Simulation summary

DFT-r2SCAN run on thallium strontium vanadium oxide (TlSrVO4) [P2_12_12_1] finished: volume = 15.9 Å³ per atom; vs experiment: volume = 15.83 Å³/atom (diffraction)